According to PBEsol, the (10-10) facet of Hf6PdGa2 intermetallic in No. 189 (20.2 Å slab) has a DOS within ~0.2 eV of E_F of 1.014 states/eV per atom.
At the r2SCAN level, Zr(Sc) (site 2 of 3) in scandium selenide (Sc3Se2) in No. 62 (substitution level 1/24) shows a DOS within ~0.4 eV of E_F of 0.558 states/eV per atom.
According to PBEsol, silver arsenate in No. 161 has a mean atomic volume of 14.2 Å3/atom. As measured, Ag3AsO4 (P-43n) has a volume of 14.31 Å³/atom (diffraction).
According to PBEsol, V(Ba)^0 in BaY3Ru intermetallic in No. 194 (vs. pure elements, 30 atoms/cell) has a formation enthalpy of 1.57 eV.
At the r2SCAN+SOC level, Ba3Sr5Ca2Zn2 intermetallic in No. 44 shows a calculated band gap of 0.00 eV.
At the PBEsol+DMFT level, the (100) surface of Co7Ga3 in C2/m (11.3 Å film) (remark: doubtful: the cells may differ in a second way, such as a distortion that only some of them made, so their differences needn't come from the stated change) shows a largest persistent d-electron local moment in the paramagnet of 0.912 μ_B, a max. instantaneous d moment of 1.619 μ_B and an effective mass enhancement of 2.227.
According to PET-MAD-S 1.6+D3(BJ) (machine-learned potential), sodium yttrium chloride in No. 148 has an isotropic shear modulus μ (Hill approximation) of 9.68 GPa, a VRH-averaged elastic modulus E of 25.54 GPa, an elastic stiffness coefficient c11 of 30.52 GPa, an elastic stiffness coefficient c12 of 14.98 GPa, an elastic stiffness coefficient c13 of 21.47 GPa and an elastic stiffness coefficient c33 of 42.82 GPa.
According to MACE-MPA-0 (machine-learned potential), SrEu2Ag6Si6 in Fmmm has a mean atomic volume of 20.2 Å3/atom.
According to r2SCAN, rubidium silver indium chloride (RbAgInCl6) in No. 5 has a DOS within ~0.2 eV of E_F of 0.606 states/eV per atom.
According to r2SCAN+D4, V(Se)^0 (site 2 of 4) in Hg4CdSSe4 in No. 44 (vs. pure elements, 30 atoms/cell) has a formation enthalpy of 1.95 eV.
According to LDA, a neutral P vacancy (site 1 of 2) in In5P2Sb3 in Cm (40-atom cell) has a calculated electronic gap between occupied and empty levels of 0.000 eV.
At the r2SCAN level, the (010) surface of KCN6O2 in P-1 (12.1 Å film) shows an electron affinity χ of 3.29 eV.
According to r2SCAN, the (010) surface of InGaAs2 in Pmc21 (21.6 Å film) has an IP of 4.92 eV.
At the r2SCAN level, GaIn7As7Sb in No. 8 shows a lattice constant a of 12.20 angstrom, a unit-cell edge length b of 8.639 angstrom and a lattice parameter c of 8.654 angstrom.
According to HSE06, a film, in (11-20) orientation, of TlLi2AsI6 (~11 Å thick, indexed on the ordered crystal's axes) has a calculated E_g (direct) of 2.327 eV.
According to HISS+SOC, the (100) surface of CuInTe2 in Pmn21 (11.0 Å film) has a calculated E_g (direct) of 1.375 eV. Experimentally, bulk CuInTe2 (I-42d) has a band gap of 0.95 eV.